{"formula": "CuPd₂", "sg": "P-3m1", "case": "spin polarisation off", "xc": "r²SCAN", "volume [Å^3/atom]": 13.9}
{"formula": "TiSrTeO₆", "sg": "P312", "xc": "r²SCAN", "volume [Å^3/atom]": 13.9}
{"formula": "Be₂MgN₂", "sg": "P-3m1", "xc": "r²SCAN", "calculated lowest direct bandgap [eV]": 5.83}
{"formula": "Au₂Ti₃C₂", "sg": "R-3m", "xc": "r²SCAN", "E_hull (compound itself excluded from the hull) [meV/atom]": 40, "cohesion energy [eV per atom]": 5.90, "total density of states (TDOS) at EF [per eV per atom]": 0.33}
{"formula": "Sr2FeWO6", "sg": "P21/c", "xc": "r²SCAN", "largest site-resolved magnetic moment [μB]": 3.65, "volume magnetization μ0M [T]": 0.38, "magnitude of the spin polarisation of the Fermi-level density of states [%]": 100, "lab value": "ordered moment = 3.86 μB (for Fe, 10 K, neutron powder diffraction)"}
{"formula": "Ba3In2O5Cl2", "sg": "I4/mmm", "case": "(001) surface", "xc": "r²SCAN", "E_surf [J/m2]": 0.15}
{"formula": "KCuCO3", "sg": "Ibca", "xc": "r²SCAN", "E_f [eV per atom]": -1.46}
{"formula": "(21-31)-oriented Zn₄Ba₄Ge₁₉ surface", "sg": "R3c", "xc": "r²SCAN", "remark": "may be polar", "E_surf [J/m2]": 0.77}